{"compound": "zinc-blende GaSb", "space_group": "F-43m", "method": "PET-OMat-S (machine-learned potential)", "formation energy [eV per atom]": -0.1, "experiment": "formation enthalpy = -41.9 kJ/mol"}
{"compound": "ordered LiCaSb0.5As0.5", "space_group": "No. 25", "method": "DFT-PBE", "formation energy [eV per atom]": -0.8}
{"compound": "Rh2Ni7Cu19", "space_group": "P4mm", "method": "DFT-PBE", "formation energy [eV per atom]": 0.0}
{"compound": "Ta2NbO6", "space_group": "No. 164", "method": "DFT (r2SCAN)", "remark": "doubtful: it includes the strain energy of another functional's geometry", "formation energy [eV per atom]": -2.6}
{"compound": "PbTi2Ba3O9", "space_group": "No. 65", "method": "DFT-PBE", "formation energy [eV per atom]": -2.6}
{"compound": "ordered Ga0.75Al0.25As0.5Sb0.5", "space_group": "No. 160", "method": "DFT-PBEsol", "remark": "doubtful: it includes the strain energy of another functional's geometry", "formation energy [eV per atom]": -0.2}
{"compound": "ordered MgCu2S1.5Te1.5", "space_group": "No. 156", "method": "DFT-PBEsol", "formation energy [eV per atom]": -0.4}
{"compound": "W4S3Se5", "space_group": "P3m1", "system": "P3m1 order with 15% unlike pairs", "method": "PBE+D3(BJ)", "formation energy [eV per atom]": -0.7}
{"compound": "Ba2ZrTiO6", "space_group": "Fm-3m", "method": "DFT-PBE", "formation energy [eV per atom]": -3.2}
{"compound": "Ga2InN3", "space_group": "No. 156", "method": "PBEsol+D3(BJ)", "remark": "doubtful: it includes the strain energy of another functional's geometry", "formation energy [eV per atom]": -0.5}
{"compound": "PtMoS4", "space_group": "No. 10", "method": "DFT-PBE", "remark": "doubtful: it includes the strain energy of another functional's geometry", "formation energy [eV per atom]": -0.5}
{"compound": "GdLaO2Te", "space_group": "No. 156", "method": "MACE-MPA-0 (machine-learned potential)", "formation energy [eV per atom]": -3.0}
{"compound": "K3SbS4", "space_group": "I-43m", "method": "DFT-PBEsol", "formation energy [eV per atom]": -0.9}
{"compound": "Zn2Co9Ca", "space_group": "No. 166", "method": "DFT-PBE", "formation energy [eV per atom]": 0.1}
{"compound": "Cd2NF", "space_group": "No. 164", "method": "PET-MAD-S 1.6 (machine-learned potential)", "formation energy [eV per atom]": -0.6}
{"compound": "GeWSe4", "space_group": "No. 10", "method": "MACE-MPA-0 (machine-learned potential)", "remark": "doubtful: it includes the strain energy of another functional's geometry", "formation energy [eV per atom]": -0.2}
{"compound": "BeTa2", "space_group": "No. 140", "method": "DFT-PBEsol", "formation energy [eV per atom]": -0.1}
{"compound": "ordered Ta0.5Nb0.5C", "space_group": "No. 174", "method": "DFT (LDA)", "remark": "doubtful: it includes the strain energy of another functional's geometry", "formation energy [eV per atom]": -0.2}
{"compound": "ZnGe2SnTe5", "space_group": "P3m1", "method": "rev-vdW-DF2", "formation energy [eV per atom]": -0.1}
{"compound": "GeTe2O6", "space_group": "No. 14", "method": "DFT-PBE", "formation energy [eV per atom]": -1.2}
{"compound": "Ga3Al2Sb5", "space_group": "Imm2", "method": "vdW-DF-C09", "remark": "doubtful: it includes the strain energy of another functional's geometry", "formation energy [eV per atom]": -0.1}
{"compound": "Mo2Ru3", "space_group": "P-3m1", "method": "vdW-DF-C09", "remark": "doubtful: it includes the strain energy of another functional's geometry", "formation energy [eV per atom]": 0.1}
{"compound": "AlAg3O3", "space_group": "No. 155", "method": "SevenNet-0 (machine-learned potential)", "formation energy [eV per atom]": -0.8}
{"compound": "VTiO4", "space_group": "No. 119", "method": "DFT (r2SCAN)", "remark": "doubtful: it includes the strain energy of another functional's geometry", "formation energy [eV per atom]": -2.9}